{"formula": "trigonal AuSbSe2", "sg": "P3m1", "xc": "revTPSS", "remark": "doubtful: it includes the strain energy of another functional's geometry", "formation energy per atom [eV/atom]": 0.14}
{"formula": "PbSrHf2O6", "sg": "P4/mmm", "case": "at 3 GPa", "xc": "DFT-LDA", "average volume per atom [Å³ per atom]": 13.3}
{"formula": "MnTi2O4", "sg": "Fd-3m", "xc": "r²SCAN", "average volume per atom [Å³ per atom]": 11.2}
{"formula": "orthorhombic MgAl3", "sg": "Cmmm", "case": "(001) in-plane biaxial strain of +1.5%", "xc": "r²SCAN", "remark": "doubtful", "E_strain [meV atom⁻¹]": 1.820}
{"formula": "monoclinic BaSrIn2O5", "sg": "Cc", "case": "+1.5% uniaxial strain parallel to [100]", "xc": "r²SCAN", "average volume per atom [Å³ per atom]": 16.4}
{"formula": "rhombohedral MgPtO2", "sg": "R-3m", "xc": "GGA-PBE", "formation energy per atom [eV/atom]": -0.90}
{"formula": "WPt3", "sg": "I4/mmm", "case": "-2.25% biaxial strain in the (001) plane, other dimensions held", "xc": "PET-OMat-S (machine-learned potential)", "lowest optical-branch frequency at the BZ center (negative for an imaginary mode) [1/cm]": 119.8}
{"formula": "thortveitite-type YDS", "case": "+0.5% uniaxial strain parallel to [010]", "xc": "GGA-PBEsol", "E_strain [meV atom⁻¹]": 0.103, "uniaxial stress (+ tensile, − compressive) [GPa]": 0.485}
{"formula": "hexagonal MoVTe4", "sg": "P-6m2", "xc": "rev-vdW-DF2", "formation energy per atom [eV/atom]": -0.28}
{"formula": "rhombohedral Tl4AsF", "sg": "R-3m", "case": "+3% uniaxial strain parallel to [11-20]", "xc": "SevenNet-0 (machine-learned potential)", "E_strain [meV atom⁻¹]": -1.134, "uniaxial stress (+ tensile, − compressive) [GPa]": -0.156}
{"formula": "monoclinic ordered Hf0.5Zr0.5SiO4", "sg": "Pm", "case": "in the HfZrTi2O8 lattice", "xc": "GGA-PBE", "theoretical smallest valence-to-conduction band gap at the same k-point [eV]": 4.273}
{"formula": "C2Si", "sg": "Imm2", "xc": "PET-OMAD-S (machine-learned potential)", "average volume per atom [Å³ per atom]": 8.7}
{"formula": "cubic NaAu (sodium auride)", "sg": "Fd-3m", "xc": "PET-OMat-S (machine-learned potential)", "average volume per atom [Å³ per atom]": 20.6}
{"formula": "orthorhombic MnFe2Co2Ni7", "sg": "Pmmm", "xc": "GGA-PBE", "average volume per atom [Å³ per atom]": 11.2}
{"formula": "Ga6P2AsSb3", "sg": "Pmm2", "xc": "GGA-PBEsol", "formation energy per atom [eV/atom]": -0.19}
{"formula": "ZnInGaTe4", "sg": "C2", "case": "+1.5% biaxial strain in the (001) plane", "xc": "PET-OMat-S (machine-learned potential)", "average volume per atom [Å³ per atom]": 34.2}
{"formula": "WSe3", "sg": "P4/ncc", "xc": "HSE03", "theoretical smallest valence-to-conduction band gap at the same k-point [eV]": 0.643}
{"formula": "GePb3C3Sn", "sg": "Pm", "xc": "GGA-PBEsol", "average volume per atom [Å³ per atom]": 20.8}
{"formula": "InGaTe2", "sg": "I222", "xc": "GGA-PBE", "unit cell dimension a [angstrom]": 6.985, "b [angstrom]": 8.372, "c [angstrom]": 8.459, "density [g/cm3]": 5.904, "mean nearest-neighbour distance [angstrom]": 2.906, "shortest bond length from In to its first coordination sphere [angstrom]": 2.841}
{"formula": "BiSbPI", "sg": "P3m1", "xc": "DFT-LDA", "density of states within about 0.4 eV of the Fermi energy [states/eV per atom]": 0.401}
{"formula": "VWTi2O8", "sg": "Pmmm", "xc": "SevenNet-l3i5 (machine-learned potential)", "remark": "doubtful: it relaxed to a cell whose proportions differ from the given one's by over 8%", "shear modulus (VRH average) [GPa]": 71.87, "E_VRH [GPa]": 194.6, "ν_H": 0.354, "polycrystalline longitudinal sound velocity [km s⁻¹]": 7.451, "transverse sound velocity v_t of the polycrystalline aggregate [km s⁻¹]": 3.543, "Θ_D (elastic) [K]": 532.2}
{"formula": "hexagonal MoP (molybdenum monophosphide)", "sg": "P6_3/mmc", "case": "+3% uniaxial strain parallel to [1-100]", "xc": "GGA-PBE", "theoretical band gap [eV]": 0.00, "experiment": "unstrained MoP (P-6m2): band gap = 0 eV (a metal, no gap)"}
{"formula": "monoclinic ordered Na0.5Li0.5ScO2", "sg": "C2/m", "xc": "GGA-PBE", "theoretical smallest valence-to-conduction band gap at the same k-point [eV]": 4.056}
{"formula": "CsCl-type YRh", "case": "pressurized to 2 GPa", "xc": "GGA-PBE", "theoretical band gap [eV]": 0.00}
{"formula": "GaSe (gallium(II) selenide)", "case": "2D sheet, biaxial in-plane strain ε = +4%", "xc": "DFT-LDA", "remark": "without LO-TO splitting", "highest optical phonon frequency at Γ [1/cm]": 297}
{"formula": "trigonal ZrMoN2", "sg": "P-3m1", "xc": "SevenNet-l3i5 (machine-learned potential)", "average volume per atom [Å³ per atom]": 11.4}
{"formula": "hexagonal Hf2N2S", "sg": "P6_3/mmc", "xc": "GGA-PBE", "theoretical band gap [eV]": 0.98}
{"formula": "orthorhombic ordered Hf0.5Ti0.5NbN2", "sg": "Pmm2", "xc": "AM05", "remark": "doubtful: it includes the strain energy of another functional's geometry", "formation energy per atom [eV/atom]": -1.70}
{"formula": "hexagonal CuInS2 (copper indium disulfide)", "sg": "P6_3/mmc", "xc": "GGA-PBE", "remark": "without LO-TO splitting", "highest optical phonon frequency at Γ [1/cm]": 425, "experiment": "CuInS2 (I-42d): highest zone-centre phonon = 328 cm⁻¹ (infrared spectroscopy)"}
{"formula": "monoclinic ordered RuNiSi0.5Ge1.5", "sg": "Pm", "xc": "GGA-PBEsol", "average volume per atom [Å³ per atom]": 13.5}
{"formula": "trigonal InGa5As5Sb", "sg": "P3m1", "case": "(0001) in-plane biaxial strain of -1.2%", "xc": "r²SCAN", "unit cell dimension a [angstrom]": 4.053, "c [angstrom]": 20.47, "density [g/cm3]": 5.474, "mean nearest-neighbour distance [angstrom]": 2.480, "shortest bond length from In to its first coordination sphere [angstrom]": 2.563, "longest In bond length in the first coordination shell [angstrom]": 2.643}
{"formula": "hexagonal CdZnGe", "sg": "P-6m2", "case": "pressurized to 8 GPa", "xc": "DFT-LDA", "theoretical band gap [eV]": 0.00}